Calculated properties

K$_{3}$Rh(C$_{2}$O$_{4}$)$_{2}$Cl$_{2}$·4H$_{2}$O (C2/m, #12); r²SCAN; formation energy from the elements -1.31 eV atom⁻¹
Cs2 O4 Te1 (Pnma, #62); r²SCAN; formation energy from the elements -1.53 eV atom⁻¹
TiCu4 (Pnma); r²SCAN; formation energy from the elements -0.09 eV atom⁻¹ [experiment: formation enthalpy = -27.65 kJ/mol (calorimetry)]
Ba1 I6 Zr1 (C2/m, #12); r²SCAN+rVV10; formation energy from the elements -1.38 eV atom⁻¹
As1 Na3 O1 S3 (Cmc2$_{1}$, #36); r²SCAN; formation energy from the elements -1.18 eV atom⁻¹
Au2 Na6 Pd1 (R-3m, #166); r²SCAN; formation energy from the elements -0.20 eV atom⁻¹
Co4 Ge12 In1 Yb7 (P4/m, #83); r²SCAN; formation energy from the elements -0.57 eV atom⁻¹
Bi4 Sr1 Ti3 (Fmmm, #69); r²SCAN+rVV10; formation energy from the elements -0.52 eV atom⁻¹
CH$_{3}$KN$_{2}$O (Pbca, #61); r²SCAN+rVV10; formation energy from the elements -0.74 eV atom⁻¹
Cl6 Cs2 K1 Np1 (R-3m, #166); r²SCAN+rVV10; formation energy from the elements -2.40 eV atom⁻¹
Sr6Ge2ON (Fm-3m); r²SCAN+rVV10; formation energy from the elements -1.18 eV atom⁻¹
PbSb4S7 (P21/m); r²SCAN+rVV10; formation energy from the elements -0.38 eV atom⁻¹
Mn3 S6 V1 (R3, #146); r²SCAN; formation energy from the elements -0.96 eV atom⁻¹
ordered CuTe$_{0.5}$S$_{0.5}$ (R3m, #160); r²SCAN; formation energy from the elements -0.15 eV atom⁻¹
LiBaGaSb2 (I-4m2); r²SCAN+rVV10; formation energy from the elements -0.80 eV atom⁻¹
Rb3U2TiS6 (C2/m); r²SCAN+rVV10; formation energy from the elements -1.69 eV atom⁻¹
CaCm$_{2}$S$_{4}$ (I-42d, #122); r²SCAN; formation energy from the elements -2.30 eV atom⁻¹
Au1 Ca2 Sr2 (C2/m, #12); r²SCAN; formation energy from the elements -0.32 eV atom⁻¹
Co1 O8 P2 Sr1 (R-3, #148); r²SCAN+U; formation energy from the elements -2.31 eV atom⁻¹
Ca2 Ga3 Zn1 (Fmmm, #69); r²SCAN; formation energy from the elements -0.53 eV atom⁻¹
ordered V$_{3}$Sn$_{0.5}$Si$_{0.5}$ (Pm-3, #200); r²SCAN; formation energy from the elements -0.28 eV atom⁻¹
WRhPt (I4mm); r²SCAN; formation energy from the elements -0.25 eV atom⁻¹
Ag1 Au1 O4 Pd2 (P2/m, #10); r²SCAN; formation energy from the elements -0.41 eV atom⁻¹
Mg1 O1 Sc2 (R3m, #160); r²SCAN; formation energy from the elements -1.54 eV atom⁻¹
TaMoCN (Imm2); r²SCAN; formation energy from the elements -0.71 eV atom⁻¹
Sr2Ni2Cu15 (R-3m); r²SCAN; formation energy from the elements 0.00 eV atom⁻¹
Al1 Bi1 Mg2 O6 (R3, #146); r²SCAN; formation energy from the elements -2.32 eV atom⁻¹
Ba3 Ni1 Sr1 (Pm-3m, #221); r²SCAN; formation energy from the elements 0.05 eV atom⁻¹
Bi1 Cl6 Cu1 Fr2 (Fm-3m, #225); r²SCAN+rVV10; formation energy from the elements -1.60 eV atom⁻¹
In1 La1 N1 Y2 (P4/mmm, #123); r²SCAN; formation energy from the elements -1.09 eV atom⁻¹
Ca3 Co1 O6 Rh1 (C2/c, #15); r²SCAN+U; formation energy from the elements -2.33 eV atom⁻¹
Au1 Cr1 Pt6 (P4/mmm, #123); r²SCAN; formation energy from the elements -0.16 eV atom⁻¹